Computed values

Compound & Symmetry & Case & experiment & Method & Result \\
\hline
WRe₂SnTe₈ & Pm & pressurized to 8 GPa & - & PBE+D3(BJ) & lattice constant a 6.235 Å; b 3.304 Å; cell length c 13.16 Å; crystallographic density D_x 10.45 g/cm3; mean nearest-neighbour (NN) spacing 2.725 Å; minimum distance from Sn to its nearest neighbors 2.830 Å \\
NdMnO3 & Pnma & - & a = 5.849, b = 7.543, c = 5.416 Å (diffraction, on the paper's own axes) & PBE+U & lattice constant a 5.948 Å; b 7.648 Å; cell length c 5.475 Å \\
O3-KCrS₂ & - & without spin polarization & KCrS2 (α-NaFeO2 type, R-3m): a = 3.618, c = 21.16 Å (hexagonal axes) & DFT (r2SCAN) & lattice constant a 3.498 Å; cell length c 21.36 Å; crystallographic density D_x 3.417 g/cm3; mean nearest-neighbour (NN) spacing 2.551 Å \\
Cu₂In₂SSe₃ & C2 & - & - & DFT (LDA) & lattice constant a 12.67 Å; b 5.636 Å; cell length c 5.644 Å; crystallographic density D_x 5.756 g/cm3; mean nearest-neighbour (NN) spacing 2.351 Å; interaxial angle β in the conventional cell 116.4 ° \\
PbSnSSe & R3m & -0.8% (0001) biaxial strain & - & DFT (PBEsol) & lattice constant a 4.154 Å; cell length c 20.69 Å; crystallographic density D_x 7.042 g/cm3; mean nearest-neighbour (NN) spacing 2.917 Å; minimum distance from Se to its nearest neighbors 2.961 Å; longest center-to-vertex distance in the Se coordination polyhedron 3.028 Å \\
wurtzite SiGe & P6₃mc & - & - & DFT (LDA) & lattice constant a 3.875 Å; cell length c 6.405 Å; crystallographic density D_x 4.016 g/cm3; mean nearest-neighbour (NN) spacing 2.378 Å \\
white tin (Sn) & - & - & a = 5.82, c = 3.17 Å (white, tetragonal), density = 7.29 g/cm³ (β (white, body-centred tetragonal)) & DFT (PBE) & lattice constant a 5.935 Å; cell length c 3.231 Å; crystallographic density D_x 6.929 g/cm3; mean nearest-neighbour (NN) spacing 3.076 Å \\
1T-HfSe₂ & P3̄m1 & - & a = 3.748, c = 6.159 Å (octahedral coordination), density = 7.46 g/cm³ & PBE+D3(BJ) & lattice constant a 3.713 Å; cell length c 6.081 Å; crystallographic density D_x 7.697 g/cm3; mean nearest-neighbour (NN) spacing 2.666 Å \\
InGaSb₂ & P3m1 & - & - & DFT (PBE) & lattice constant a 4.530 Å; cell length c 7.481 Å; crystallographic density D_x 5.346 g/cm3; mean nearest-neighbour (NN) spacing 2.744 Å \\
Pb3SSe2 & C2/m & +3.6% biaxial strain in the (001) plane & - & DFT (r2SCAN) & lattice constant a 7.750 Å; b 13.43 Å; cell length c 4.263 Å; crystallographic density D_x 7.627 g/cm3; mean nearest-neighbour (NN) spacing 3.063 Å; minimum distance from Se to its nearest neighbors 3.096 Å \\
Na2Li2TeSe3 & P3m1 & at 1 GPa & - & DFT (PBE) & lattice constant a 4.500 Å; cell length c 10.74 Å; crystallographic density D_x 3.742 g/cm3; mean nearest-neighbour (NN) spacing 2.727 Å; minimum distance from Na to its nearest neighbors 2.864 Å; longest center-to-vertex distance in the Na coordination polyhedron 3.009 Å \\
CsHg₄As₃ & P4/mmm & - & - & DFT (r2SCAN) & lattice constant a 4.724 Å; crystallographic density D_x 8.449 g/cm3; mean nearest-neighbour (NN) spacing 2.910 Å \\
Y3Sc4N7 & Cm & -1% biaxial strain in the (001) plane & - & DFT (r2SCAN) & lattice constant a 14.31 Å; b 3.278 Å; cell length c 8.147 Å; crystallographic density D_x 5.097 g/cm3; mean nearest-neighbour (NN) spacing 2.263 Å; minimum distance from Y to its nearest neighbors 2.279 Å \\
Zr2S3Te & Pmn21 & - & - & rev-vdW-DF2 & lattice constant a 3.596 Å; b 13.05 Å; cell length c 6.280 Å; crystallographic density D_x 4.578 g/cm3; mean nearest-neighbour (NN) spacing 2.583 Å; minimum distance from Te to its nearest neighbors 2.870 Å \\
anhydrite (CaSO₄) & - & -4.5% (010) biaxial strain & CaSO4 (Cmcm): a = 6.992, b = 6.24, c = 6.999 Å (diffraction, on the paper's own axes); unstrained CaSO4 (Cmcm): density = 3 g/cm³ (298 K) & DFT (PBEsol) & lattice constant a 6.679 Å; b 6.351 Å; cell length c 6.688 Å; crystallographic density D_x 3.187 g/cm3; mean nearest-neighbour (NN) spacing 1.601 Å; minimum distance from S to its nearest neighbors 1.477 Å \\
RhTe₂ & Pnnm & ε_[010] = +1%, uniaxial & unstrained RhTe2 (pyrite, Pa-3): density = 8.84 g/cm³ (polycrystal) & DFT (PBEsol) & lattice constant a 5.369 Å; b 6.465 Å; cell length c 4.064 Å; crystallographic density D_x 8.429 g/cm3; mean nearest-neighbour (NN) spacing 2.651 Å; minimum distance from Te to its nearest neighbors 2.651 Å \\